First-principles data

1. LiBO2 in I-42d: HSE06 calculated Eg 9.21 eV; vs measured: LiBO2 (P21/c): optical gap 7.56 eV (vacuum-UV transmission cutoff)
2. Al₃Na₄Ge₃O₁₂I sodalite: r2SCAN total (electronic + ionic) dielectric constant 5.4
3. YNaSiO₄ in Pnma: r2SCAN magnetic moment 0.00 μ_B/atom
4. CaIO₄H in P1: HSE06 calculated smallest direct gap 5.14 eV
5. AlB2-type NbB₂ in P6/mmm: linear response in PBEsol λ 0.69; vs measured: electron–phonon coupling constant 0.36 (polycrystal, by McMillan's formula, McMillan formula from calorimetric Tc and Debye temperature)
6. NbTlS₂ in P-6m2: r²SCAN+rVV10 magnetic moment 0.00 μ_B/atom
7. Li₅KSe₃ in Imm2: r²SCAN+rVV10 total (electronic + ionic) dielectric constant 8.9
8. K2TeS2 in Cmc21: r2SCAN atomic volume 29.5 Å^3/atom
9. 2H-SiC in P63mc: r2SCAN total (electronic + ionic) dielectric constant 10.0; vs measured: SiC (4H, P63mc): static permittivity 9.66 (300 K)
10. NaSbSe₂ in Fdd2: HSE06 atomic volume 26.9 Å^3/atom
11. BaSiC in P4/nmm: r²SCAN+rVV10 magnetic moment 0.00 μ_B/atom
12. ScOBr in Pmmn: r²SCAN+rVV10 with independent particles and HSE06's gap, at long wavelengths zero-frequency birefringence at the independent-particle level 0.164, independent-particle refractive index in the long-wavelength limit 1.94
13. WNb₂ in I4/mmm: r2SCAN E_form -0.03 eV per atom
14. Y5As2O10(N3) in C2/m: r²SCAN+rVV10 magnetic moment 0.00 μ_B/atom
15. Ru₂Sr₂Ge in Immm: r2SCAN magnetic moment 0.00 μ_B/atom
16. Li4TiSiO6 in Cm, temperature: 300: Boltzmann equation in r²SCAN Tr(κL)/3 (r2SCAN, T = 300 K) 9.2 W m⁻¹ K⁻¹, r2SCAN BTE phonon thermal conductivity κph in the direction of poorest heat conduction at 300 K 8.21 W m⁻¹ K⁻¹, κL anisotropy (max/min) at 300 K from the r²SCAN phonon BTE 1.35, average relative linewidth ⟨Γ/ω⟩ at 300 K from the r2SCAN phonon Boltzmann equation 1.6 %, fraction of the phonon thermal conductivity carried by interband tunneling at 300 K (r2SCAN BTE) 4 %
17. CsSbCl6 in R-3: r²SCAN+rVV10 m*_DOS,e 2.00 m_e, smallest principal value of the conduction-band effective mass tensor 1.48 m_e, heaviest principal electron mass 2.64 m_e, energy separation to the next conduction band at the CBM 4.40 eV, density of states effective mass of holes mdh 15.13 m_e, effective hole mass mh* along the direction of smallest mass 5.77 m_e
18. HgMg₂Ca₂ in I4/mmm: r2SCAN crystal density 3.98 g/cm³, energy above the convex hull of competing phases 33 meV atom⁻¹, cohesive energy per atom 1.90 eV per atom, electronic DOS g(EF) 0.53 per eV per atom
19. zinc blende LiF: r²SCAN, of the electrons alone, at long wavelengths optical refractive index 1.354, optical anisotropy Δn 0.000; vs measured: LiF (Fm-3m): refractive index 1.3915 (at 589 nm)
20. YLaB₄C₄ in P4/m: r2SCAN atomic volume 10.9 Å^3/atom
21. GaNHF in P3m1: r²SCAN+rVV10 E_form -1.39 eV per atom
22. TaTlF₆ in R-3: r2SCAN hole effective mass in the heaviest direction 1.93 m_e, vertical energy spacing from the valence band edge to the next band below 1.62 eV, minimum CB to CB+1 separation ΔE_min around the CBM 0.00 eV, minimum splitting between the top two valence bands near the VBM 1.51 eV, average effective mass of the heavier carrier 7.81 m_e, heavier-to-lighter carrier mean effective mass ratio 4.17
23. Au₂BrF in Cmm2: r²SCAN+rVV10 total (electronic + ionic) dielectric constant 7.5
24. LaCdI5 in C2/m: HSE06+D3 E_form -1.28 eV per atom
25. GaZn₂AgTe₄ in Pmn2₁: r²SCAN+rVV10 hole effective mass in the heaviest direction 1.10 m_e, vertical energy spacing from the valence band edge to the next band below 0.04 eV, minimum CB to CB+1 separation ΔE_min around the CBM 0.28 eV, minimum splitting between the top two valence bands near the VBM 0.00 eV, magnitude of the exchange splitting of the conduction band edge 0.00 eV, depth of the highest opposite-spin valence state below the valence band maximum 0.00 eV
26. Sc₂PbSe₄ in Pnma, temperature: 300: r²SCAN+rVV10 lattice contribution to the thermal conductivity at 300 K, maximized over direction (Boltzmann equation, r2SCAN functional) 1.25 W m⁻¹ K⁻¹, lattice contribution to the thermal conductivity at 300 K (directional average, single isotope per element, r2SCAN + BTE) 0.80 W m⁻¹ K⁻¹, four-phonon scattering fraction for heat-carrying modes at 300 K from the Boltzmann transport equation with r2SCAN 19 %, thermal-conductivity-weighted median phonon mean free path at 300 K from r2SCAN BTE calculations 2.0 nm
27. Tl₂Sr in P6₃/mmc: r²SCAN+rVV10 atomic volume 30.6 Å^3/atom; vs measured: volume 30.53 Å³/atom (diffraction)
28. CrB-type TiB: PET-MAD, harmonic, on a structure that the potential relaxed and DFT didn't lowest zone-center optical phonon frequency (MLIP, imaginary shown as negative) 289 cm-1, MLIP highest zone-center phonon frequency without the non-analytical correction 710 cm-1, lowest vibrational wavenumber among modes that double the unit cell (machine-learned force field, negative when imaginary) 189 cm-1, wavenumber of the largest imaginary mode from a machine-learned force field (written as negative, 0 if absent) 0 cm-1, highest phonon frequency from a machine-learned interatomic potential 713 cm-1, MLIP-predicted mean phonon wavenumber 405 cm-1
29. SnK₂O₂ in P2₁2₁2₁: r²SCAN+rVV10 magnetic moment 0.00 μ_B/atom
30. KIBr2Cl2 in Ima2: r²SCAN+rVV10 orientation-averaged dn/dp 69.18 10⁻³ per GPa, maximum stress-optic coefficient 97.75 per TPa, max. AOFM for longitudinal acoustic waves 508.21 10⁻¹⁵ s³/kg, maximum Brillouin figure of merit n⁷p²/(ρv) 2017 10⁻⁹ m² s/kg
31. Mg₂Ca in Fd-3m: r2SCAN E_form -0.13 eV per atom; vs measured: Mg2Ca (P63/mmc): formation enthalpy -39.4 kJ/mol (by acid solution calorimetry)
32. ordered Hf₀.₅Ti₀.₅Ru in Fm-3m: r2SCAN E_form -0.82 eV per atom